{"formula": "tetragonal CHfN3Zr3", "sg": "I4mm", "xc": "PET-OMAD-S (machine-learned potential)", "bulk modulus [GPa]": 236}
{"formula": "alpha-Ti(11-20) surface", "case": "8.7 Å thick layer", "experimental value": "Ti (P63/mmc): work function 4.33 eV (clean surface in vacuum)", "xc": "GGA-PBEsol", "work function [eV]": 3.27}
{"formula": "hexagonal BN", "sg": "P-6m2", "experimental value": "optical gap 6.04 eV (deep-UV cryogenic micro-photoluminescence of the exciton)", "xc": "HSE", "calculated band gap [eV]": 5.67}
{"formula": "orthorhombic Br2Ca(001) surface", "case": "4.3 Å thick layer", "xc": "PBE+D3(BJ)", "ionization potential [eV]": 7.25}
{"formula": "α-quartz GeO2(0001) surface", "sg": "P3221", "case": "9.5 Å thick layer", "experimental value": "bulk GeO2 (hexagonal, quartz type, P3121): band gap 6.6 eV", "xc": "GGA-PBEsol", "calculated band gap [eV]": 2.78}
{"formula": "Ga3Al3As3Bi2Sb", "sg": "Cm", "case": "(010) surface, 19.2 Å film", "xc": "GGA-PBE", "ionization potential [eV]": 4.28}
{"formula": "tetragonal BaIn4Si3", "sg": "P4/mmm", "xc": "GGA-PBE", "lattice constant a [Å]": 4.700, "lattice constant c [Å]": 9.537}
{"formula": "hexagonal Mo3Se8Ta", "sg": "P-6m2", "case": "neutral selenium antisite on the molybdenum site (Se_Mo) (site 2 of 2), calculated in a cell of 36 atoms", "xc": "PBE+D3(BJ)", "density of states within about 0.4 eV of the Fermi level [states/eV per atom]": 0.310}
{"formula": "orthorhombic Si2TiZr", "sg": "Pmc21", "xc": "LDA", "lattice constant a [Å]": 3.672, "lattice constant b [Å]": 5.101, "lattice constant c [Å]": 6.687, "density [g/cm³]": 5.177, "mean distance to the nearest neighbour [Å]": 2.511, "shortest distance between two atoms [Å]": 2.406}
{"formula": "monoclinic LuMg4RbSb4", "sg": "P2/m", "xc": "GGA-PBEsol", "volume [Å³ per atom]": 28.8}
{"formula": "monoclinic AlGaIn3N6Sc", "sg": "Cm", "xc": "PET-OMAD-S (machine-learned potential)", "shear modulus (Hill average) [GPa]": 58.73, "Young's modulus (Hill average) [GPa]": 155.7, "highest zone-centre vibration of the computed cell [cm⁻¹]": 674.4, "energy of mixing from ScIn3Al2N6 and ScIn3Ga2N6 in the Cm structure [meV/atom]": -0.446}
{"formula": "1T-NiTe2", "case": "neutral nickel-site vacancy (V_Ni), calculated in a cell of 27 atoms", "xc": "PW91", "density of states within about 0.4 eV of the Fermi level [states/eV per atom]": 0.568}